Sr2Bi2O7 (C2/m)
functional: PET-OMat-S (machine-learned potential)
bulk modulus: 61 GPa

AuSnSb (F-43m)
functional: r2SCAN
bulk modulus: 75 GPa

V2Hf2C3 (R3m)
functional: MACE-MPA-0 (machine-learned potential)
bulk modulus: 219 GPa

AgPd4Sn (F-43m), on the lattice of AgCu4Sn
functional: r2SCAN
bulk modulus: 344 GPa

TaFe4Hg (F-43m)
functional: r2SCAN
bulk modulus: 138 GPa

TaAg3Al2 (P63/mmc)
functional: PET-OMAD-S (machine-learned potential)
bulk modulus: 125 GPa

nickel monosilicide (NiSi) (C2/m)
functional: PBEsol
bulk modulus: 194 GPa
experiment: NiSi (Pnma): bulk modulus = 165 GPa (powder, 300 K, synchrotron X-ray diffraction in a diamond anvil cell)

InAlPAs (P3m1)
functional: PBEsol
bulk modulus: 69 GPa

AuCu3-type LuPd3
functional: PET-OMAD-S (machine-learned potential)
bulk modulus: 153 GPa

ScAu6Zn (P4/mmm)
functional: HSE06
bulk modulus: 130 GPa

MgHf3N4 (Pm-3m)
functional: r2SCAN
bulk modulus: 259 GPa

ScVSb (I4/mmm)
functional: HSE06
bulk modulus: 114 GPa

CsLaPbF6 (P321), P3 ordering, 40% unlike pairs
functional: PET-MAD-S 1.6 (machine-learned potential)
bulk modulus: 50 GPa

Sc2CoAlO6 (R3)
functional: SevenNet-l3i5 (machine-learned potential)
bulk modulus: 163 GPa

Mg5Ag6Al (Immm)
functional: PBEsol
bulk modulus: 78 GPa

BaCa3S4 (P4/mmm)
functional: PBEsol
bulk modulus: 55 GPa